PBEsol gives VB [Pnma, #62] a theoretical density of 5.766 g/cm3, an average distance from each atom to its closest neighbor of 1.999 Å, a lattice constant a of 5.626 Å, a lattice constant b of 2.957 Å, a unit-cell edge length c of 4.276 Å and an average of the 7 shortest interatomic distances from the V site of 2.237 Å. In the lab, VB (CrB type, Cmcm) shows a density of 5.44 g/cm³ (pycnometry). PBEsol gives CoPt12Rh3 [P4/mmm] a theoretical density of 19.41 g/cm3, an average distance from each atom to its closest neighbor of 2.719 Å, a lattice constant a of 3.870 Å, a unit-cell edge length c of 15.47 Å and an average of the 12 shortest interatomic distances from the Rh site of 2.745 Å. HSE06 predicts that Mg₃HgZn₄S₈ [P3m1, #156] has a theoretical density of 3.787 g/cm3, an average distance from each atom to its closest neighbor of 2.386 Å, a lattice constant a of 3.942 Å, a unit-cell edge length c of 25.79 Å and an average of the 4 shortest interatomic distances from the S site of 2.417 Å. rev-vdW-DF2 predicts that ZrTe3 [P21/m] has a theoretical density of 6.778 g/cm3, an average distance from each atom to its closest neighbor of 2.927 Å, a lattice constant a of 5.933 Å, a lattice constant b of 3.887 Å, a unit-cell edge length c of 10.16 Å and an angle β between the conventional lattice vectors a and c of 97.70 degrees. When it is measured, the density is 6970 kg/m³, or 6.97 g/cm³ and a = 5.892, b = 3.923, c = 10.097 Å (powder X-ray diffraction, on the paper's own axes). r2SCAN gives Pt₈Pb [I4/mmm, #139] a theoretical density of 20.25 g/cm3, an average distance from each atom to its closest neighbor of 2.794 Å, a lattice constant a of 8.486 Å, a unit-cell edge length c of 4.027 Å and an average of the 12 shortest interatomic distances from the Pb site of 2.858 Å. r2SCAN gives SrCaS₂O₈ [R3̄, #148] a theoretical density of 3.443 g/cm3, an average distance from each atom to its closest neighbor of 1.659 Å, a lattice constant a of 4.959 Å, a unit-cell edge length c of 21.73 Å and an average of the 6 shortest interatomic distances from the Ca site of 2.376 Å. r2SCAN predicts that Cd₂SnSiAs₂Sb₂ [P1, #1] has a theoretical density of 5.426 g/cm3, an average distance from each atom to its closest neighbor of 2.537 Å, a lattice constant a of 6.245 Å, a lattice constant b of 6.252 Å, a unit-cell edge length c of 7.378 Å and an average of the 4 shortest interatomic distances from the Si site of 2.486 Å. rev-vdW-DF2 predicts that RbH₂I [Pmmn, #59] has a theoretical density of 3.095 g/cm3, a lattice constant a of 5.062 Å and a lattice constant b of 5.326 Å. PBEsol predicts that AuPdIn₂ [P3m1, #156] has a theoretical density of 11.25 g/cm3, an average distance from each atom to its closest neighbor of 2.750 Å, a lattice constant a of 3.208 Å, a unit-cell edge length c of 8.830 Å and an average of the 6 shortest interatomic distances from the Pd site of 2.734 Å. r2SCAN gives Ag₄Zn₂Sn₂SOTe₆ [Cm, #8] a theoretical density of 5.950 g/cm3, an average distance from each atom to its closest neighbor of 2.442 Å, a lattice constant a of 12.59 Å, a lattice constant b of 8.592 Å, a unit-cell edge length c of 8.328 Å and an angle β between the conventional lattice vectors a and c of 90.28 degrees. r2SCAN gives CaRhO₆Br [P312, #149] a theoretical density of 4.749 g/cm3, an average distance from each atom to its closest neighbor of 1.938 Å, a lattice constant a of 5.068 Å, a unit-cell edge length c of 5.013 Å and an average of the 6 shortest interatomic distances from the Ca site of 2.361 Å. r2SCAN predicts that AgCuCd4 [C2/m] has a theoretical density of 9.318 g/cm3, an average distance from each atom to its closest neighbor of 2.766 Å, a lattice constant a of 10.57 Å, a lattice constant b of 3.247 Å, a unit-cell edge length c of 6.818 Å and an angle β between the conventional lattice vectors a and c of 109.0 degrees. HSE06 predicts that BaSr2Cd3O6 [C2] has a theoretical density of 5.636 g/cm3, an average distance from each atom to its closest neighbor of 2.228 Å, a lattice constant a of 10.56 Å, a lattice constant b of 5.906 Å, a unit-cell edge length c of 7.047 Å and an angle β between the conventional lattice vectors a and c of 90.59 degrees. PBEsol predicts that Pt₅Ni₃ [I4̄m2, #119] has a theoretical density of 17.77 g/cm3, an average distance from each atom to its closest neighbor of 2.639 Å, a lattice constant a of 3.765 Å, a unit-cell edge length c of 15.18 Å and an average of the 12 shortest interatomic distances from the Pt site of 2.675 Å. r2SCAN+rVV10 gives Zn₂HgP₆F₆ [C2/m, #12] a theoretical density of 4.402 g/cm3, an average distance from each atom to its closest neighbor of 2.153 Å, a lattice constant a of 5.691 Å, a lattice constant b of 9.858 Å, a unit-cell edge length c of 8.694 Å and an angle β between the conventional lattice vectors a and c of 102.5 degrees. PBEsol predicts that YTi2Co3 [P4/mmm] has a theoretical density of 7.068 g/cm3, an average distance from each atom to its closest neighbor of 2.550 Å, a lattice constant a of 2.966 Å, a unit-cell edge length c of 9.653 Å and an average of the 8 shortest interatomic distances from the Ti site of 2.511 Å.